8H-CSi, +3% biaxial strain in the (0001) plane, other dimensions held by PBEsol (remark: without LO-TO splitting) => highest phonon wavenumber at q = 0 (without LO–TO splitting) 906 cm^-1 [expt.: unstrained CSi (3C (zinc blende), F-43m): highest zone-centre phonon = 797.5 cm⁻¹ (292 K, FTIR reflectance)]
CdHgS₃Zn [Imm2, #44], +6.75% shear strain between [001] and [100] by HSE06@PBE => computed band gap 1.7 eV
AlGa₃O₈Zn₂ [R3̄m, #166], +1.5% biaxial strain in the (0001) plane, other dimensions held by PBEsol => mean nearest-neighbour distance 1.968 Å, distance from oxygen to the closest atom in its first coordination shell 1.948 Å, longest O–neighbour distance in the first coordination sphere 2.014 Å
ordered CdTe₀.₂₅Se₀.₇₅ [P4̄3m, #215], on the lattice of Hg4TeSe3 by PBEsol => mean nearest-neighbour distance 2.688 Å, average Cd-site bond length (4 nearest neighbors) 2.703 Å
calcite-type BInO₃ [R3̄c, #167] by LDA => computed band gap 2.8 eV [expt.: band gap = 5.4 eV (powder)]
ordered Hf₀.₅Ti₀.₅S₃, sheet, +2% biaxial strain in its plane by PBEsol => direction-averaged hole mass mh (harmonic mean) 0.483 m₀, E(ε) − E(0) 6.231 meV atom⁻¹, avg. in-plane σ2D (tension > 0) 2.483 N/m
In3AlP3As [Aem2] by PET-OMAD-S (machine-learned potential) => energy relative to the Cm ordering 0.305 meV atom⁻¹
LaNbSe₄ [P4̄m2, #115] by PBEsol => lattice parameter a 4.599 Å, c-axis lattice parameter 7.080 Å, ρ_calc 6.072 g cm⁻³, mean nearest-neighbour distance 2.750 Å, distance from selenium to the closest atom in its first coordination shell 2.608 Å, longest Se–neighbour distance in the first coordination sphere 3.300 Å
Ag₂NbO₆Ta [R3̄, #148] by LDA => direction-averaged hole mass mh (harmonic mean) 1.579 m₀
ordered Sc₀.₆In₀.₄N [C2/m, #12], -2.25% uniaxial strain along [001], other dimensions held by PBE => computed band gap 1.5 eV
cinnabar (HgS), -0.75% biaxial strain in the (10-10) plane by PET-MAD-S 1.6+D3(BJ) (machine-learned potential) => E(ε) − E(0) 0.288 meV atom⁻¹, mean biaxial stress (tension positive) -0.331 GPa
LaLiO₂ [P4/mmm, #123] by MACE-MPA-0+D3(BJ) (machine-learned potential) => formation energy -3.0 eV per atom
Bi2ScAlO6 [P4/mmm], at 10 GPa by PBEsol => CBM effective mass 0.15 m₀
hcp Hf by PBE => N(E) within ~0.2 eV of EF 0.797 states/eV per atom, average Fermi velocity 3.647 10⁵ m/s
HfNb₃O₈ [I4̄2m, #121] by PBEsol => volume per atom 10 Å3/atom
ZrGeCl6 [P-31m] by optB88-vdW (remark: without LO-TO splitting) => highest phonon wavenumber at q = 0 (without LO–TO splitting) 336 cm^-1